Simulation summary

RbCsAgAu3P2 (space group Cm) by HSE => calculated energy band gap 1.44 eV
RbAlSbH (space group R3m) by B1WC => calculated energy band gap 2.63 eV
PbGeSi₆ (space group R3m) by HSE => calculated energy band gap 0.26 eV
In2NP (space group P3m1), -0.75% biaxial strain in the (0001) plane by HSE => calculated energy band gap 0.00 eV
Ba₂GaO₃Cl (space group P4/nmm) by GGA-PBEsol => calculated energy band gap 1.87 eV
Sc₃In₃Ga₂N₈ (space group P2/m) by r2SCAN+D3(BJ)+SOC => calculated energy band gap 1.83 eV
MgIn₂SnO₆ (space group R3), -0.5% uniaxial strain parallel to [11̄00] by SCAN0 => calculated energy band gap 4.54 eV
IrCuMg₄ (space group P4/mmm), at the lattice parameters of IrCuIn₄ by GGA-PBEsol => calculated energy band gap 0.00 eV
Cu2GaIn3 (space group P-4m2) by vdW-DF2 => calculated energy band gap 0.00 eV
Mn₂Ga₂S₅ (space group P3̄m1) by HSE (remark: not the ground state) => calculated energy band gap 1.05 eV; vs lab value: band gap 1.58 eV (powder, diffuse reflectance)
CdB₂TiO₆ (space group R3̄) by HSE => calculated energy band gap 4.51 eV
Cu2ZnSiS3Te (space group Cm) by HISS => calculated energy band gap 2.39 eV
TaRh₂Ni (space group P4/mmm) by HSE => calculated energy band gap 0.00 eV
InAlPAs (space group Pmm2), +1.5% uniaxial strain parallel to [001] by M05 => calculated energy band gap 2.40 eV
Hf₂CrMn₃ (space group R3̄m), +1.5% uniaxial strain parallel to [11̄00] by DFT-LDA (remark: doubtful) => calculated energy band gap 0.00 eV
CaTaGe (space group P4/nmm) by HISS => calculated energy band gap 0.00 eV
CsRb₂InBr₂Cl₂ (space group P2/m) by r2SCAN+rVV10 => calculated energy band gap 3.58 eV
ZrCoZn (space group Cmcm), +1.6% uniaxial strain parallel to [001] by OFR2 => calculated energy band gap 0.00 eV
1T-HfSe₂, +1% uniaxial strain parallel to [0001] by sX-LDA => calculated energy band gap 0.75 eV; vs lab value: HfSe2 (P-3m1): band gap 1.13 eV (n-type)
Ga₃Al₂P₃N₂ (space group R3m) by r²SCAN => calculated energy band gap 0.00 eV
Na₂ZnSnS₄ (space group I4̄2m) by B3LYP => calculated energy band gap 2.68 eV; vs lab value: Na2ZnSnS4 (tetragonal, I-4): band gap 3.1 eV
CaTaNbO₆ (space group Cm) by HSE12+SOC => calculated energy band gap 5.91 eV
CsBeBrCl₂ (space group Cc), +2.4% [100] uniaxial strain, lateral dimensions fixed by r2SCANh => calculated energy band gap 6.41 eV
Mg2Sc2Cu4B (space group I4/mmm) by HSE => calculated energy band gap 0.00 eV